| Formula | Symmetry | Case | Theory | Remark | Result | observed |
|---|---|---|---|---|---|---|
| CN | #58 | -0.5% uniaxial strain parallel to [010] | DFT-HSE06 | without LO-TO splitting | highest zone-center phonon frequency 1402 cm-1 | unstrained CN (Pbca): highest zone-centre phonon 2340 cm⁻¹ (20 K, Raman spectroscopy) |
| Mg₃Cd₂HgTe₆ | #156 | - | DFT (LDA) | doubtful: it includes the strain energy of another functional's geometry | formation energy -0.55 eV/atom | - |
| TaIrSi | #216 | -4.5% uniaxial strain parallel to [111] | DFT-HSE06 | - | volume 16.8 Å³/atom | unstrained TaIrSi (Pnma): volume 14.64 Å³/atom (diffraction) |
| Ba₂PbF₆ | #71 | - | optB88-vdW | - | calculated smallest direct gap 5.274 eV | - |
| anatase TiO2 | I41/amd | - | PET-MAD-S 1.6 (machine-learned potential) | - | volume 11.3 Å³/atom | volume 12.01 Å³/atom (diffraction) |
| CsMgBeBr5 | P1 | - | PET-MAD-S 1.6 (machine-learned potential) | - | lowest optical phonon at the zone centre (negative if imaginary) 30.51 cm⁻¹ | - |
| LiSr₂AgO₄ | #123 | - | optB86b-vdW | - | volume 13.9 Å³/atom | - |
| Au₂Cd₃ | #166 | - | DFT (LDA) | - | volume 18.2 Å³/atom | - |